Formula & Symmetry & System & Method & Remark & Result & experimental value \\
\hline
M-YTaO$_4$ & C2/c & - & DFT-r2SCAN & - & computed smallest direct band-gap energy E$_g$,dir 4.81 eV & optical gap = 5.0 eV (single crystal, absorption edge from Tauc plots of polarized transmittance) \\
Na$_2$Zn$_{11}$S$_{12}$ & P$\bar{4}$m2 & gap: HSE06, wavelength: 589, thickness: 500 & r2SCAN+rVV10 & - & computed Kane energy parameter of the lowest vertical band-to-band transition 2.13 eV & - \\
AgAlBr4 & I-4 & - & r2SCAN+rVV10 & - & volume per atom 30.9 A^3/atom & - \\
KSnBr$_3$ & Pnma & - & HSE06, of the electrons alone, at long wavelengths & - & refractive index (RI) 2.105; refractive index anisotropy (Δn) 0.038 & - \\
CsLi2I3 & Cmcm & - & DFT-HSE06 & - & computed smallest direct band-gap energy E$_g$,dir 5.10 eV; computed E$_g$ (with SOC) 4.76 eV & - \\
SrSO4 & Ia-3d & - & DFT-PBEsol & - & formation energy from the elements -2.20 eV per atom & SrSO4 (Pnma): formation enthalpy = -1450 kJ/mol (at 298 K) \\
Si$_5$O$_4$N$_4$ & Pmc2$_1$ & - & DFT-HSE06 & - & computed bandgap energy 6.52 eV & - \\
La$_2$AlRhO$_6$ & R$\bar{3}$ & - & DFT-r2SCAN & - & density ρ 7.17 g/cm3; energy relative to competing phases 18 meV/atom; E$_{coh}$ 6.38 eV per atom & - \\
Ba$_{10}$La$_2$Cu$_3$O$_6$N$_6$ & Immm & - & DFT-PBEsol & - & γ (most stable face and termination) 0.25 J m⁻² & - \\
Ba$_4$Cu$_5$Ag & Amm2 & - & DFT-r2SCAN & - & density ρ 5.40 g/cm3; energy relative to competing phases 54 meV/atom; E$_{coh}$ 3.07 eV per atom; D(E$_F$) 0.65 per eV per atom & - \\
La8RuTa7O31N & P1 & (001) surface & DFT-r2SCAN & may be polar & surface energy γ 1.12 J m⁻² & - \\
Ag$_3$Sn$_5$P$_6$ & I$\bar{4}$3m & - & DFT-r2SCAN & - & elastic shear modulus 30 GPa; elastic modulus (E) 76 GPa & - \\
ordered Mg$_{0.5}$Hg$_{0.5}$S & I$\bar{4}$2d & - & DFT-r2SCAN & - & elastic shear modulus 18 GPa; elastic modulus (E) 48 GPa & - \\
CsBaCaH$_3$S & I4mm & - & DFT-HSE06 & - & computed bandgap energy 3.72 eV & - \\
Ni48Si16C & Fm-3m & no spin & DFT-r2SCAN & - & formation energy from the elements -0.40 eV per atom & - \\
Ti6Pd16Si7 & Fm-3m & - & DFT-r2SCAN & - & formation energy from the elements -0.68 eV per atom & - \\